Simulation summary

* BiAg₅Te₆ in C2/m: MACE-MPA-0 (machine-learned potential) lowest zone-center optical phonon frequency (negative if imaginary) 15.27 cm-1
* LiPoO₂Br(001) in P2₁/m, 21.5 Å thin film: SG4 (remark: doubtful: it includes the strain energy of another functional's geometry) specific surface energy 0.73 J/m2
* CdSr₂O₃(101̄0) in P3̄m1, 12.3 Å thin film: PBEsol ionisation energy 3.99 eV
* Ca₃N₂(112̄0) in P3̄m1, 11.5 Å thin film: r2SCAN conduction band minimum below the vacuum level 1.85 eV
* HgCdSeTe in P3m1, neutral mercury on the tellurium site (next to 1 Cd and 3 Hg), supercell size: 32 atoms: HSE06 theoretical width of the largest electronic gap close to EF 0.259 eV, theoretical gap between the highest occupied and lowest unoccupied levels 0.259 eV
* Ni₉Zr₂Y in R3̄m: HSE06 theoretical electronic band gap 0.00 eV
* ZrTa3Ir4Si4 in Pm, Mo substituting for Ta (next to 6 Ir, 5 Si and 4 Ta), 1 in 6: HSE06 density of states within about 0.4 eV of the Fermi energy 0.246 states/eV per atom
* AlCo₇ in Fm3̄m, iridium on the cobalt site (next to 12 Co), substitution level 1/28: PBEsol density of states within about 0.4 eV of the Fermi energy 1.392 states/eV per atom, spin polarization around the Fermi energy -43.22 %, net spin magnetisation per cell 35.52 Bohr magnetons, maximum local spin moment 1.509 Bohr magnetons
* Cs4H3Br in Pmmm: HSE06 (remark: doubtful) harmonic mean of the directional hole effective masses 0.955 m_0
* Sr₆N₂OF₃(010) in C2/m, 5.6 Å thin film: AM05 workfunction 1.00 eV
* WO₂F₂ in Cc, 2D sheet, number of layers: 1: rev-vdW-DF2 energy of cleavage 0.27 J/m2
* ZnPdNbTi(110) in P4mm, 5.9 Å thin film: vdW-DF-cx workfunction 3.72 eV
* CuAg₂SbSe₄ in I4̄2m, lithium on the silver site, substitution level 1/8: PBEsol density of states within about 0.4 eV of the Fermi energy 0.382 states/eV per atom
* ilmenite-type ZnSnO3 in R-3, (11-20) surface, 10.6 Å film: HSE06 theoretical minimum direct band gap 3.102 eV; vs lab value: bulk ZnSnO3 (R-3): band gap 3.7 eV (powder, optical absorption)
* Zr₃MgN₄ in I4/mmm, phosphorus on the nitrogen site (next to 2 Mg and 4 Zr), substitution level 1/20: r2SCAN density of states within about 0.4 eV of the Fermi energy 0.214 states/eV per atom
* Ca₆S₅ in C2/m, neutral vacancy on the sulfur sublattice (site 2 of 3), supercell size: 33 atoms: r2SCAN theoretical width of the largest electronic gap close to EF 1.923 eV, theoretical gap between the highest occupied and lowest unoccupied levels 0.313 eV